antifluorite diiridium phosphide by PBEsol => density of states within about 0.4 eV of the Fermi level 0.356 states/eV per atom
(11-20) La2CoNi surface (R3m), 6.0 Å thick film by PBE (remark: doubtful: the cell's symmetry or starting geometry may have kept it from a lower structure) => surface energy 0.99 J/m2
gallium antimonide by r²SCAN => computed gap between filled and empty levels 0.097 eV
Cs2LiCoF6 (R-3m) by PBE0 => net magnetic moment 0.30 μB/atom
TiVO4 (P-42_1m) by PBE => lattice constant a 4.613 Å, lattice constant c 5.835 Å, density 4.354 g/cm³, mean distance to the nearest neighbour 1.903 Å, shortest distance between two atoms 1.881 Å
(010) Al2PAs surface (Cm), 7.9 Å thick film by r²SCAN => electron affinity 4.24 eV
Mn3CoB4 (Pm) by SevenNet-0 (machine-learned potential) => formation energy -0.44 eV/atom
monoclinic NaOH (P21/m), (010) surface, 5.1 Å film by PBEsol => ionization energy 4.24 eV
zinc-blende SiGe, neutral Si vacancy (V_Si), 54-site supercell by PBE (remark: doubtful) => net spin moment of the cell 0.245 μB, largest spin moment on one atom 0.010 μB
rock-salt lead(II) telluride (Fm-3m) by HSE06 => computed widest gap near the Fermi level 1.112 eV, computed gap between filled and empty levels 1.112 eV; vs measured: band gap 0.31 eV (rock salt, 300 K)
niobium metal, (110) film, thickness ≈ 12 Å, Fe substituted for the outermost Nb by WC => net magnetic moment 0.92 μB/atom
α-germanium monoselenide (Pnma), sheet, 4-layer stack by rev-vdW-DF2 => electron affinity 3.90 eV; vs measured: GeSe (Pnma): electron affinity 4.27 eV (ionisation energy less the band gap)
W2NbS4Se2 (Cm), Cl-for-S substitution (Cl_S) (site 3 of 4), x_Cl = 25% by GFN1-xTB (tight binding) (remark: doubtful: the average over energy may be far from the value at the Fermi level itself, and can even change the other way) => density of states within about 0.4 eV of the Fermi level 0.032 states/eV per atom
HfNbCN (P3m1) by SevenNet-l3i5 (machine-learned potential) (remark: without LO-TO splitting) => highest zone-center phonon frequency 798 cm-1
(110) Sc3In2N5 surface (C2/m), 9.1 Å thick film by PBEsol => mean distance to the nearest neighbour 2.111 Å, distance between the film's outermost nuclei 8.454 Å, shortest distance between two atoms 1.967 Å
PtPdNi2Si4 (Pm), neutral Si-on-Pt antisite (Si_Pt), 32-atom supercell, referenced to the pure elements by PBE => formation energy 2.97 eV